DFT results

DFT (PBEsol) gives W3Ge2Si4 [C2/m] an electronic density of states near the Fermi level (within about 0.4 eV) of 0.173 states/eV per atom.
rSCAN predicts that a neutral C vacancy in Ge3Si2C [P3m1] (24-atom cell, from the pure elements) (remark: doubtful: it includes the strain energy of another functional's geometry) has a formation energy of -1.38 eV.
PW91 gives a slab cut parallel to the (0001) plane of Ba3GaN3 (film thickness ~8 Å, plane indexed on the ordered lattice, In replacing the outermost Ga atoms) a valence band maximum below the vacuum level of 3.07 eV.
r2SCAN+rVV10 gives an ultrathin sheet of chromium(II) bromide (CrBr2) [C2/m, No. 12] (1 ML) (remark: not the ground state) a maximum site-projected spin moment of 3.553 μB.
DFT-LDA gives ordered GaP0.75As0.25 [Pmm2, No. 25] a calculated largest energy gap near the Fermi level of 1.206 eV and a calculated gap between the highest occupied and lowest unoccupied levels of 1.206 eV. In the lab, GaP0.75As0.25 (alloy, F-43m) shows a band gap of 2.12 eV (300 K, indirect, single-crystal epitaxial film, optical measurement).
PBE+D3(BJ) predicts that SnHfS2Se2 [P3m1, No. 156] has a cell volume per atom of 23.7 A^3/atom.
PW91 gives ordered Hf0.5Ti0.5S2 [Pc, No. 7] a hole effective mass (harmonic mean over directions) of 0.368 m_e.
r2SCAN meta-GGA predicts that TiSnSiO6 [P1] has a cell volume per atom of 14.6 A^3/atom.
DFT (PBEsol) gives a neutral Ba interstitial in cubic BaZrO3 [Pm-3m] (40-atom cell) (remark: doubtful) a calculated largest energy gap near the Fermi level of 2.349 eV. In experiments on undoped BaZrO3 (perovskite, Pm-3m), the band gap is 5.0 eV (powder, optical spectroscopy).
r2SCAN meta-GGA predicts that a neutral In vacancy in CdIn2Se4 [P-42m] (28-atom cell) has a total spin moment per cell of 1 μB and a maximum site-projected spin moment of 0.092 μB.
DFT (PBEsol) gives the (11-20) surface of ordered MnS0.5Se0.5 [P3m1, No. 156] (thickness t = 8.0 Å) (remark: not the ground state; doubtful) an electronic density of states near the Fermi level (within about 0.2 eV) of 0.325 states/eV per atom and a spin polarization near EF of -20.85 %.
r2SCAN meta-GGA gives P replacing O (P_O) in ferroelectric sodium nitrite (1-in-16 replacement) a calculated largest energy gap near the Fermi level of 1.188 eV and a calculated gap between the highest occupied and lowest unoccupied levels of 0.643 eV. Measurements on undoped NaNO2 (Imm2) find an optical gap of 3.22 eV (77 K, optical absorption onset).
DFT (PBE) gives the (110) surface of chromium disilicide (CrSi2) [I4/mmm, No. 139] (thickness t = 8.7 Å) (remark: doubtful) an electronic density of states near the Fermi level (within about 0.2 eV) of 0.728 states/eV per atom.
DFT (PBE) predicts that the (110) surface of zinc-blende FeN [F-43m] (9.0 Å film) (remark: doubtful) has a surface formation energy of 1.42 J/m2.
r2SCAN meta-GGA gives Mn replacing Li (Mn_Li) in lithium indium oxide (LiInO2) [I41/amd, No. 141] (1-in-8 replacement) an a of 4.393 Å, a unit-cell parameter c of 9.239 Å, a ⟨d⟩ from the doped site to its 4 NNs of 2.187 Å and a change in average atomic volume of 2.322 %.
AM05 predicts that NaLiI6O16 [P-4] has a cell volume per atom of 15.4 A^3/atom.